Calculated properties

[GFN1-xTB (tight binding)] trigonal ordered Sn0.375Ge0.625 (No. 156), +2% [1-100] uniaxial strain: average volume per atom = 27.4 Å^3/atom
[SCAN] orthorhombic TaVO5 (No. 31): average volume per atom = 12.9 Å^3/atom; vs expt.: TaVO5 (Pnma): volume = 16.19 Å³/atom (diffraction)
[GFN1-xTB (tight binding)] SnSi2Ge3 (Imm2), -0.5% uniaxial strain along [001]: average volume per atom = 24.4 Å^3/atom
[MEAM (force field)] MnFe2CoNi8 (Pmm2), +1.6% biaxial strain in the (010) plane: average volume per atom = 11.4 Å^3/atom
[GGA-PBE] orthorhombic ordered In0.5Ga0.5Se0.25Te0.75 (No. 42), -3% (100) biaxial strain: average volume per atom = 28.7 Å^3/atom
[GGA-PBE] trigonal Mg6S4SeTe (No. 156): average volume per atom = 25.9 Å^3/atom
[PET-MAD-S 1.6 (machine-learned potential)] monoclinic CsBa (No. 12), -1% [010] uniaxial strain: average volume per atom = 85.1 Å^3/atom
[rev-vdW-DF2] orthorhombic ordered GeS0.5Se0.5 (No. 31), +2.4% (010) biaxial strain: average volume per atom = 23.0 Å^3/atom
[LDA] tetragonal ordered Hf0.8Zr0.2N (No. 139), -2% (001) biaxial strain: average volume per atom = 10.8 Å^3/atom
[LDA] cubic perovskite CaSnO3 (No. 221): average volume per atom = 12.6 Å^3/atom; vs expt.: volume = 10.97 Å³/atom (diffraction)
[GFN1-xTB (tight binding)] tetragonal Ti2CN (No. 123), +1% (100) biaxial strain: average volume per atom = 9.6 Å^3/atom
[AM05] Y2Sc2InN5 (R3m), -4.5% biaxial strain in the (11-20) plane: average volume per atom = 12.0 Å^3/atom
[MACE-MPA-0 (machine-learned potential)] orthorhombic ordered Hf0.25Zr0.25Ti0.5O2 (No. 21), +1.2% [001] uniaxial strain: average volume per atom = 13.2 Å^3/atom
[GGA-PBEsol] rhombohedral ordered InP0.2As0.4Sb0.4 (No. 160): average volume per atom = 30.1 Å^3/atom
[MACE-MPA-0 (machine-learned potential)] tetragonal TiTaC2 (No. 123): average volume per atom = 10.7 Å^3/atom
[GGA-PBEsol] cubic Rb2S, P = 3 GPa: average volume per atom = 33.2 Å^3/atom; vs expt.: Rb2S (Fm-3m) at ambient pressure: volume = 37.31 Å³/atom (diffraction)
[PET-OMAD-S (machine-learned potential)] rhombohedral ScInGaAlO6 (No. 146), +1.5% (0001) biaxial strain: average volume per atom = 10.6 Å^3/atom
[GGA-PBEsol] HfSi2N4 (R3m), -3% biaxial strain in the (11-20) plane: average volume per atom = 9.8 Å^3/atom
[GGA-PBE] CsCl-type MnHg (Pm-3m): average volume per atom = 18.1 Å^3/atom; vs expt.: volume = 18.21 Å³/atom (diffraction)
[GGA-PBEsol] Mo3IrCuAl3 (P3m1), -1% biaxial strain in the (0001) plane: average volume per atom = 15.2 Å^3/atom
[MACE-MPA-0 (machine-learned potential)] orthorhombic Nb2ZrMoO8 (No. 25): average volume per atom = 11.1 Å^3/atom
[SevenNet-0 (machine-learned potential)] Au2NiAg (F-43m), at 10 GPa: average volume per atom = 15.4 Å^3/atom
[LDA] orthorhombic ordered Na0.5Li0.5MgF3 (No. 38), P = 5 GPa: average volume per atom = 9.4 Å^3/atom
[MACE-MPA-0 (machine-learned potential)] HgZnS2 (P2): average volume per atom = 21.1 Å^3/atom
[GGA-PBE] orthorhombic Sr2OBr2 (No. 65): average volume per atom = 27.5 Å^3/atom
[GGA-PBE] tetragonal Ta3Nb4N7 (No. 139), -3% (001) biaxial strain: average volume per atom = 10.5 Å^3/atom
[PET-MAD-S 1.6 (machine-learned potential)] Sn2GePb (P3m1): average volume per atom = 33.7 Å^3/atom
[r²SCAN] rock-salt TiN (Fm-3m): average volume per atom = 9.5 Å^3/atom; vs expt.: volume = 9.51 Å³/atom (diffraction)
[GGA-PBE] cubic Nb3Co2Si (No. 227): average volume per atom = 14.6 Å^3/atom
[r²SCAN] stannite Cu2CdSnSe4 (I-42m), +3% uniaxial strain along [110]: average volume per atom = 24.8 Å^3/atom; vs expt.: unstrained Cu2CdSnSe4 (I-42m): volume = 24.26 Å³/atom (diffraction)
[rev-vdW-DF2] Sn6S3SeTe2 (C2/m): average volume per atom = 28.6 Å^3/atom
[GGA-PBE] hexagonal Mg2LaNiCu8 (No. 194): average volume per atom = 15.1 Å^3/atom